When MgO (Fm3̄m) (-2% uniaxial strain parallel to [001]) is calculated with rigid-ion Morse (force field), the mean atomic volume is 9 Å3/atom. Measurements on unstrained MgO (Fm-3m) find a volume of 9.33 Å³/atom (diffraction).
When CuAu-ordered InGaSb2 (P-4m2) (1 + 1 superlattice) is calculated with DFT (LDA), the mean atomic volume is 31 Å3/atom.
We ran DFT (PBEsol) on In₄Al₃N₂Sb₅ (R3m) and found that its mean atomic volume is 26 Å3/atom.
We ran hybrid DFT (HSE06) on Mo₃B₄ (Immm) and found that its mean atomic volume is 9 Å3/atom.
We ran DFT (r2SCAN) on La6MnZnN2 (I4/mmm) (-2.4% biaxial strain in the (110) plane) (remark: doubtful) and found that its mean atomic volume is 24 Å3/atom.
When ZrCu₂Sn (Fm3̄m) is calculated with hybrid DFT (HSE06), the mean atomic volume is 17 Å3/atom.
We ran r2SCAN+D3(BJ) on C₃BrN (P2₁/m) (remark: doubtful: it relaxed to a cell whose proportions differ from the given one's by over 8%) and found that its mean atomic volume is 19 Å3/atom.
We ran SOGGA on CaRhNiSn₂ (I4̄m2) and found that its mean atomic volume is 20 Å3/atom.
When Cd₂HfSnO₆ (R3) is calculated with DFT (r2SCAN), the mean atomic volume is 13 Å3/atom.
When Hf₃TaN₄ (P4/mmm) is calculated with mBEEF, the mean atomic volume is 11 Å3/atom.
When cubic CaGeO₃ perovskite (Pm3̄m) is calculated with DFT (LDA), the mean atomic volume is 10 Å3/atom. Experimentally, CaGeO3 (Pnma) has a volume of 10.32 Å³/atom (diffraction).
When La₃RuZn₂ (P4/mmm) is calculated with MACE-MPA-0 (machine-learned potential), the mean atomic volume is 25 Å3/atom.
When WRuIr₂ (I4/mmm) is calculated with DFT (PBEsol), the mean atomic volume is 14 Å3/atom.
When MgCu2SiSeTe3 (Cm) is calculated with hybrid DFT (HSE06), the mean atomic volume is 26 Å3/atom.
We ran MS1 on Cu4S3O (I-42m) and found that its mean atomic volume is 16 Å3/atom.
When Ti2Ir3Ga (P4/mmm) is calculated with DFT (r2SCAN), the mean atomic volume is 15 Å3/atom.
We ran DFT (r2SCAN) on CaBi₂O₆ (P3̄1m) and found that its mean atomic volume is 15 Å3/atom.
When Y₂AgC (R3̄m) is calculated with DFT (PBEsol), the mean atomic volume is 20 Å3/atom.
We ran DFT (r2SCAN) on Rb₂InBi (Cmcm) and found that its mean atomic volume is 42 Å3/atom.
When PtAl (P3m1) is calculated with DFT (PBEsol), the mean atomic volume is 15 Å3/atom.
When cubic diamond (C) (-1.2% uniaxial strain parallel to [111]) is calculated with GFN1-xTB (tight binding), the mean atomic volume is 6 Å3/atom. Experimentally, unstrained C (Fd-3m) has a volume of 5.67 Å³/atom (293 K, diffraction).
We ran hybrid DFT (HSE06) on BaBiSe₃ (C2/m) and found that its mean atomic volume is 35 Å3/atom. Experiment gives BaBiSe3 (P212121) a volume of 30.14 Å³/atom (diffraction).
When Sr₂Nb₂S₇ (Cmc2₁) is calculated with DFT (PBEsol), the mean atomic volume is 23 Å3/atom.
We ran DFT (PBEsol) on ordered GeS₀.₄Se₀.₆ (R3̄m) and found that its mean atomic volume is 20 Å3/atom.
When ordered BaPtZn₀.₇₅Cd₀.₂₅ (Imm2) is calculated with BEEF-vdW, the mean atomic volume is 28 Å3/atom.
We ran DFT (LDA) on PtCuAl (Imm2) and found that its mean atomic volume is 13 Å3/atom.
When ZnRh₂Ga (Fm3̄m) is calculated with AM05, the mean atomic volume is 13 Å3/atom.
When Hg₃SSeTe (Cm) is calculated with DFT (PBEsol), the mean atomic volume is 29 Å3/atom.
When SiS₂ (P2₁/c) is calculated with SevenNet-l3i5+D3(BJ) (machine-learned potential), the mean atomic volume is 22 Å3/atom. Experiment gives SiS2 (I-42d) a volume of 21.34 Å³/atom (diffraction).
We ran PBEsol+D3 on Cs₂SrCdCl₆ (Fm3̄m) ((110)-plane biaxial strain: -1.6%) and found that its mean atomic volume is 30 Å3/atom.
When SnTiGe₂Te₂ (P4mm) (+1.2% uniaxial strain parallel to [001]) is calculated with hybrid DFT (HSE06), the mean atomic volume is 22 Å3/atom.
When Y2In (P63/mmc) is calculated with DFT (r2SCAN), the mean atomic volume is 28 Å3/atom. When Y2In (P63/mmc) is measured, the volume is 28.26 Å³/atom (diffraction).